Simulation summary

crystal	symmetry	system	functional	remark	vacuum work function [eV]	measured
cubic CoU	I2_13	(1 1 0) slab, 4.4 Å thick film	r2SCAN	doubtful	3.23	-
Al4NiSc2Si2	-	(001)-oriented film, film thickness ~9 Å, plane indexed on the ordered lattice	HSE06	-	3.19	-
CaMnCl6	-	neutral Ca vacancy in a sheet, 32-atom cell	WC	-	7.24	-
tetragonal Ni2PdCo3	P4/mmm	(1 0 1) slab, 9.8 Å thick film	PBEsol	-	4.69	-
orthorhombic GaInAg2Sr	Imm2	(0 1 0) slab, 6.7 Å thick film	r2SCAN+SOC	-	3.78	-
La6GaSn2	P-62m	(10-10) surface, 7.1 Å film	r2SCAN	-	2.72	-
MgSc3Ir2	-	(110) film, about 9 Å thick (on the ordered crystal's own axes), with Ni for the outermost Ir	r2SCAN	-	3.55	-
hexagonal In3CuCa3Si2	P-62m	(10-10) slab, 6.2 Å thick film	r2SCAN+D3(BJ)	-	3.49	-
tetragonal AlPtCa	P4/nmm	(1 0 0) slab, 8.4 Å thick film	PBEsol	-	3.54	-
hexagonal GaIr3Hf3Ge2	P-62m	(10-10) slab, 11.3 Å thick film	HSE06	-	4.13	-
rhombohedral Ti2SbTe2	R-3m	free-standing 2D crystal, 1 ML	mBEEF	-	4.97	-
tetragonal Cu2NpGe2	I4/mmm	(1 0 0) slab, 6.0 Å thick film	r2SCAN	-	4.10	-
MgAg2Zn	Fm-3m	(110) surface, 6.8 Å film	HSE06	-	4.21	-
orthorhombic AlPt2Sc3	Immm	(1 0 0) slab, 7.1 Å thick film	r2SCAN	-	3.47	-
monoclinic CrMo8W2	C2/m	(1 0 0) slab, 22.9 Å thick film	PBEsol	-	4.35	-
orthorhombic Zn3Zr2	Cmcm	(0 0 1) slab, 6.3 Å thick film	HSE06	-	4.08	-
tetragonal CaSr2	I4/mmm	(1 1 0) slab, 14.5 Å thick film	BEEF-vdW	-	2.73	-
trigonal Sn3CuAuCo	P-3m1	(10-10) slab, 7.0 Å thick film	r2SCAN	-	4.31	-
Ag4SnSb	P4/mmm	(110) surface, 5.2 Å film	r2SCAN	-	4.52	-
BaRh4Sn6	I-42m	(001) surface, 4.8 Å film	HSE06	-	4.54	-
cubic SnTa	P2_13	(0 0 1) slab, 5.4 Å thick film	PBEsol	-	4.05	-
hexagonal Al3Cu2NiZr3	P-62m	(10-10) slab, 16.9 Å thick film	HSE06	-	3.27	-
trigonal CdSb2	P-3m1	(0001) slab, 16.4 Å thick film	HSE06	-	5.16	-
L12 Pt3Ti	Pm-3m	(3 1 1) slab, 3.5 Å thick film	HSE06	-	4.63	Pt3Ti (Pm-3m): work function 5.02 eV (single crystal, (111) face, ultraviolet photoelectron spectroscopy)
tetragonal Ag2PdY3	P4/mmm	(1 1 0) slab, 5.0 Å thick film	PBEsol	-	3.17	-
tetragonal GaNi2Zr2Sb	I-42d	(1 1 0) slab, 10.5 Å thick film	PBEsol	-	3.94	-
ZrS (zirconium monosulfide)	-	(100)-oriented film, ca. 9 Å thick, outermost sulfur exchanged for selenium	HSE06	-	3.41	-
Ag4Cu	P4/mmm	(101) surface, 8.4 Å film	HSE06	doubtful	4.15	-
monoclinic NiNbZrSi2	C2/m	(1 0 0) slab, 8.7 Å thick film	optB88-vdW	-	3.62	-
C54 titanium digermanide	-	(0 0 1) slab, 6.5 Å thick film	PBEsol	-	4.13	-
IrCo3Te8	C2/m	sheet, 2 layers	r2SCAN	-	4.99	-
cubic Ru3V	Pm-3m	(1 1 1) slab, 8.7 Å thick film	rMS-RPBEl	-	4.59	-